Simulation summary

r2SCAN+D3(BJ) gives In2AlTeSe2 in Cm (-1% biaxial strain in the (001) plane) an average volume per atom of 29.6 A^3/atom.

PET-OMAD-S (machine-learned potential) predicts that Be3 Pb3 S2 Se4 in Cm (uniaxial strain ε = +0.75% along [010]) has an average volume per atom of 24.3 A^3/atom.

DFT (PBEsol) predicts that Ir1 Lu1 Si3 in I4mm has an average volume per atom of 16.5 A^3/atom.

PET-OMat-S (machine-learned potential) gives Cr5 Fe3 Mn3 Si5 in R3m (-1.5% (0001) biaxial strain) an average volume per atom of 11.2 A^3/atom.

PET-OMat-S (machine-learned potential) gives Fe2Rh5Pt in I4/mmm an average volume per atom of 13.4 A^3/atom.

DFT (r2SCAN) predicts that UAs2O6 in P-3m1 has an average volume per atom of 11.9 A^3/atom.

GFN1-xTB (tight binding) gives VPd7 in I4/mmm (+1% biaxial strain in the (110) plane) an average volume per atom of 15.0 A^3/atom.

DFT (r2SCAN) predicts that Mg4 Sn3 in Immm (1 GPa) has an average volume per atom of 22.8 A^3/atom.

Experiment gives C3 S8 (P-1) at ambient pressure a volume of 20.98 Å³/atom (diffraction). r2SCAN+D3(BJ) predicts that C3 S8 in P$\bar{1}$ (3 GPa) has an average volume per atom of 17.8 A^3/atom.

PBEsol+D3 predicts that Br1 C3 N1 in P2$_{1}$/m has an average volume per atom of 17.0 A^3/atom.

rev-vdW-DF2 gives Ge1 Ni1 S3 in P$\bar{3}$1m an average volume per atom of 18.5 A^3/atom.

PET-MAD-S 1.6 (machine-learned potential) gives Ca1 F6 Na1 Sc1 in P3 an average volume per atom of 11.1 A^3/atom.

DFT (PBEsol) predicts that Ni3 Pd1 Pt4 in I4/mmm (+1% (110) biaxial strain) has an average volume per atom of 13.5 A^3/atom.

optB86b-vdW gives CdI2-type NiO$_{2}$ (remark: doubtful: it relaxed to a cell whose proportions differ from the given one's by over 8%) an average volume per atom of 9.8 A^3/atom.

DFT (PBEsol) predicts that Mn2Rh5Cu in I4/mmm (at 8 GPa) (remark: not the ground state) has an average volume per atom of 12.6 A^3/atom.

DFT (PBEsol) predicts that Pb4 Se2 Sn3 Te5 in R3m has an average volume per atom of 30.9 A^3/atom.

r2SCAN+SOC predicts that Zn2InSb2 in I4/mmm (-2.4% biaxial strain in the (110) plane) has an average volume per atom of 25.0 A^3/atom.

hybrid DFT (HSE06) gives ordered Cd$_{0.5}$Hg$_{0.5}$S in Pna2$_{1}$ (-0.75% (001) biaxial strain) an average volume per atom of 25.5 A^3/atom.

r2SCAN-L gives Al2 As3 In2 N1 in Amm2 an average volume per atom of 21.9 A^3/atom.

DFT (r2SCAN) gives Nb1 Se12 Y6 in R$\bar{3}$ an average volume per atom of 26.8 A^3/atom.

DFT (r2SCAN) predicts that Mn2 Sn2 U1 in I4/mmm (remark: not the ground state; doubtful) has an average volume per atom of 22.7 A^3/atom.

DFT (PBEsol) gives K2SnHfSe4 in P-1 an average volume per atom of 26.8 A^3/atom.

When Se (P21/c) at ambient pressure is measured, the volume is 29.25 Å³/atom (150 K, diffraction). rev-vdW-DF2 predicts that Se in C2/c (8 GPa) has an average volume per atom of 21.8 A^3/atom.

DFT (PBEsol) predicts that I1 La1 Nb2 Ni1 O7 in P4/mmm has an average volume per atom of 14.6 A^3/atom.

DFT (r2SCAN) predicts that Pt1 S7 Sn3 Te1 in R3m has an average volume per atom of 24.4 A^3/atom.

r2SCAN+D3(BJ) predicts that Ti3S4Te2 in P-3m1 (-0.75% biaxial strain in the (0001) plane) has an average volume per atom of 21.4 A^3/atom.

DFT (PBEsol) gives Co9 Fe2 Pd1 in P3m1 (uniaxial strain ε = -1% along [0001]) an average volume per atom of 10.9 A^3/atom.

MACE-MPA-0 (machine-learned potential) predicts that TiNi2Al in Fm-3m (+0.8% biaxial strain in the (001) plane) has an average volume per atom of 12.8 A^3/atom.

EAM (force field) predicts that Co1 Fe3 Ni1 Pd1 in P3m1 has an average volume per atom of 12.0 A^3/atom.

DFT (PBEsol) predicts that Ag2 Au5 V1 in I4/mmm has an average volume per atom of 16.6 A^3/atom.

MACE-MPA-0 (machine-learned potential) predicts that In3GaP2Sb2 in Amm2 has an average volume per atom of 29.7 A^3/atom.

WC gives ordered Hg$_{0.75}$Zn$_{0.25}$Te in Pmm2 an average volume per atom of 32.2 A^3/atom.